First-principles data

crystal  symmetry  case  measured  functional  volume [Å³ per atom]
Cr1 N3 Ti2  Immm, no. 71  biaxially strained by +1.6% in the (001) plane  -  GGA-PBEsol  9.2
LaMn2Si2  I4/mmm  +1.5% biaxial strain in the (001) plane  unstrained LaMn2Si2 (I4/mmm): volume = 18.03 Å³/atom (diffraction)  PET-OMat-S (machine-learned potential)  17.3
B4Sb3P  P-43m  -  -  r2SCAN meta-GGA  16.3
Cl1 K10 N3  P-6m2, no. 187  -  -  PET-OMAD-S (machine-learned potential)  35.2
Cu2 Sn2 Th1  P4/nmm, no. 129  -  -  PET-OMat-S (machine-learned potential)  21.0
YRe2SiC  Cmcm  +0.75% uniaxial strain along [100]  -  GGA-PBEsol  15.3
ThCr2Si2-type BaCo2As2  I4/mmm, no. 139  treated as non-magnetic  -  GGA-PBE  19.6
BST50 (BaSrTi2O6)  Fm-3m, no. 225  biaxially strained by +3% in the (001) plane  -  WC  12.8
As2 La4 O3  P-6m2, no. 187  -  -  SevenNet-0 (machine-learned potential)  22.8
CdPbSeTe  P3m1  -  -  revPBE+D3(BJ)  35.6
Nb1 O4 Ru1  P2_1/c, no. 14  -  -  GGA-PBEsol  10.0
fluorite-type magnesium hydride  -  -  MgH2 (P42/mnm): volume = 10.27 Å³/atom (diffraction)  MS2  8.7
Hg7 S1 Se1 Te5  Cm, no. 8  -  -  Stillinger-Weber (force field)  31.5
TlAsSi2N4  I-4  at 4 GPa  -  PET-OMat-S (machine-learned potential)  12.6
Co2 Ge1 Si1  Pmc2_1, no. 26  +1.6% [100] uniaxial strain  -  GGA-PBE  12.5
Ni  Fm-3m  -  volume = 10.94 Å³/atom (293 K, diffraction)  GGA-PBE  10.8
Ir1 Pt1 Si2  Pm, no. 6  -  -  GGA-PBEsol  14.5
B2 NiTi  Pm-3m, no. 221  -  NiTi (P21/m): volume = 13.70 Å³/atom (diffraction)  RPBE  14.1
ZrTi3Si3Ge  Pm  +0.75% biaxial strain in the (010) plane  -  GGA-PBE  16.2
hcp chromium  -  -  Cr (Im-3m): volume = 11.99 Å³/atom (diffraction)  GGA-PBEsol  11.5
beta-tin Si  I41/amd  -  Si (Fd-3m): volume = 20.02 Å³/atom (298 K, diffraction)  GFN1-xTB (tight binding)  16.8
YCo4B  P6/mmm  spins ferromagnetic  YCo4B (P6/mmm): volume = 12.54 Å³/atom (diffraction)  WC  11.9
Se2 Ta1 Te2 W1  P3m1, no. 156  biaxially strained by -1.5% in the (0001) plane  -  PBE+D3(BJ)  22.0
palladium (Pd)  Fm-3m, no. 225  biaxially strained by -2% in the (001) plane  unstrained Pd (Fm-3m): volume = 14.75 Å³/atom (diffraction)  GFN1-xTB (tight binding)  15.8
As1 Ga1 In3 Sb3  Pmm2, no. 25  -  -  GGA-PBE  33.1
N5 Zr8  P-4m2, no. 115  -  -  PET-OMat-S (machine-learned potential)  15.0
Al4 Cu1 Ru1  Cmmm, no. 65  biaxially strained by -1% in the (100) plane  -  GGA-PBEsol  13.7
Cd1 Hg1 S1 Se1  R3m, no. 160  -  -  GGA-PBE  28.3
PZT 60/40 (Pb5Zr3Ti2O15)  Cm, no. 8  +1% [100] uniaxial strain  -  GGA-PBEsol  13.6
Mo1 N2 Zr1  P4/mmm, no. 123  -  -  GGA-PBE  11.1
HfZrO4  Pc  +2% uniaxial strain along [010]  -  DFT-LDA  10.9
C2 Mo1 Sc1  P6_3/mmc, no. 194  -  -  PET-OMat-S (machine-learned potential)  11.1